Simulation summary

Q: What does r2SCAN give for Ag2Cl6Zr (P-31m)?
A: The pressure coefficient of the mean refractive index is 25.80 10⁻³ per GPa, the max. stress optical coefficient (SOC) is 80.34 per TPa, the max. AOFM for longitudinal acoustic waves is 52.19 10⁻¹⁵ s³/kg and the highest value of the Brillouin figure n⁷p²/(ρv) is 1381 10⁻⁹ m² s/kg.

Q: What does r2SCAN give for AcIn (Pm-3m)?
A: The magnetic moment per atom is 0.00 μB per atom.

Q: What does r2SCAN+rVV10 give for Sb2Zn (P43212)?
A: The ρ is 6.37 g cm⁻³, the energy relative to competing phases is 73 meV per atom and the cohesive energy per atom is 2.41 eV atom⁻¹.

Q: What does r2SCAN give for layered perovskite BaLa4O15Ti4?
A: The calculated direct band gap is 3.12 eV.
As measured, it has a band gap of 3.85 eV (powder, diffuse reflectance onset).

Task: estimate the r2SCAN result for Nb3O7Cl (Pnma).
Answer: mean atomic volume 14.9 Å³ per atom
When Nb3O7Cl (Pnma) is measured, the volume is 14.79 Å³/atom (293 K, diffraction).

Q: What does HSE06 give for Cu2S (Cmcm)?
A: The E_f is -0.30 eV atom⁻¹.
As measured, Cu2S (phase not stated) has a formation enthalpy of -79.5 kJ/mol (298 K).

Task: estimate the r2SCAN+rVV10 result for Cl4ORbTa (P4) (remark: without LO-TO splitting).
Answer: highest Γ-point phonon frequency 591 cm^-1

Task: estimate the PBEsol result for YAlSi (P63/mmc).
Answer: ρ(300 K) 22.3 micro-ohm cm